First-principles data

PET-OMat (a learned potential that was trained on PBE), at its own relaxed structure and not DFT's run on C14 ScFe2 [P63/mmc] finished: cell volume per atom = 14.1 Å3/atom [expt.: ScFe2 (Fd-3m): volume 14.53 Å³/atom (diffraction)]
optB86b-vdW run on B2 TmCd finished: cell volume per atom = 24.4 Å3/atom [expt.: volume 24.21 Å³/atom (diffraction)]
r2SCAN0 run on LaTe3 (lanthanum tritelluride) [Cmcm, No. 63] finished: cell volume per atom = 32.9 Å3/atom
HSE06 run on perovskite KMgF3 [Pm-3m], on the r2SCAN structure (remark: on the structure from r²SCAN) finished: ε_inf = 1.99 [expt.: electronic permittivity 1.85 (single crystal, infrared reflectivity at room temperature)]
optB88-vdW run on CsCl-type ruthenium aluminide finished: isotropic modulus of rigidity = 102 GPa, E_iso = 263 GPa, isotropic Poisson ratio ν = 0.286, C11 = 317 GPa, C12 = 149 GPa, C13 = 149 GPa [expt.: shear modulus 106 GPa (polycrystal, experimental column of Table 8), Young's modulus 267 GPa, Poisson's ratio 0.28 (polycrystal, experimental column of Table 8)]
vdW-DF-cx run on zinc-blende ZnS [F-43m] finished: bulk modulus = 77 GPa [expt.: bulk modulus 76.5 GPa (sphalerite, isothermal)]
B3LYP run on rock salt europium(II) sulfide finished: ΔH_f = -2.41 eV/atom [expt.: formation enthalpy -106.7 kcal/mol (298 K)]
PBEsol run on rutile stannic oxide [P42/mnm, No. 136] (remark: the highest of several in any direction) finished: wavenumber of the LO mode at the zone centre = 710 cm^-1
G0W0 and the Wannier-Mott model, for the lowest exciton, which may be dark or indirect run on CsLu7Se11 [Cmce, No. 64], r2SCAN+rVV10 optimized structure (remark: estimated for the indirect exciton, with the direct one at 2.81 eV, and with the binding by the Wannier–Mott model) finished: calculated optical bandgap (E_g^opt) = 2.70 eV
vdW-DF3-opt2 run on PrFe4P12 [Im-3, No. 204] (remark: 4f moments left out) finished: magnetization M = 0.00 μ_B/atom
HSE06+D3 run on alpha-K2Hg3Sn2S8 finished: calculated band gap = 2.15 eV [expt.: band gap 2.39 eV (α, orthorhombic)]
PBEsol run on K3Ta2AsSe11 [Cc, No. 9] finished: unit-cell parameter a = 14.790 Å, lattice parameter b = 13.003 Å, lattice constant c = 9.774 Å, β angle = 99.12 degrees
r2SCANh run on berthierite (FeSb2S4) [Pnma, No. 62] finished: ΔH_f = -0.40 eV/atom [expt.: formation enthalpy -256.2 kJ/mol (298.15 K, critical compilation of equilibrium and calorimetric data)]
PBE0 run on Nowotny–Juza lithium zinc phosphide finished: calculated band gap = 2.55 eV [expt.: band gap 2.12 eV (95 K)]
MACE-MPA-0 (a learned potential that was trained on PBE), at its own relaxed structure and not DFT's run on YNiAl [P-62m] finished: cell volume per atom = 18.4 Å3/atom
r2SCAN+D3 run on LiIn [Fd-3m, No. 227] finished: bulk modulus = 43 GPa [expt.: bulk modulus 47 GPa]
PBE run on L12 FeNi3 [Pm-3m] finished: bulk modulus = 196 GPa
r2SCANh run on zircon (ZrSiO4) finished: C33 = 493 GPa, C44 = 113 GPa, C66 = 49.9 GPa [expt.: C33 489.6 GPa (zircon), C44 113.6 GPa (zircon), C66 48.5 GPa (zircon, single crystal, nonmetamict)]
BLYP run on zircon-type lutetium orthovanadate [I41/amd, No. 141] finished: calculated minimum direct band gap = 2.83 eV [expt.: band gap 3.76 eV (optical absorption)]
AM05 run on half-Heusler GdPdBi finished: C33 = 138 GPa, C44 = 39.7 GPa, C66 = 39.7 GPa
vdW-DF2 run on hafnium indium carbide MAX phase finished: longitudinal sound speed = 4.53 km s⁻¹, transverse sound velocity = 2.72 km s⁻¹, Debye temperature = 336 K [expt.: Debye temperature 330 K (211 MAX phase, calorimetric)]
rev-vdW-DF2 run on Zr2Co [I4/mcm, No. 140] finished: cell volume per atom = 18.0 Å3/atom [expt.: volume 18.62 Å³/atom (diffraction)]
r2SCANh run on chromium aluminum carbide MAX phase [P63/mmc, No. 194] finished: spin contribution to the Cr magnetic moment = 1.74 μB, spin contribution to the C magnetic moment = 0.16 μB
HSE06+D3 run on beta-cadmium tellurite [Pnma, No. 62] finished: calculated band gap = 3.83 eV [expt.: CdTeO3 (phase not stated): band gap 3.9 eV (direct)]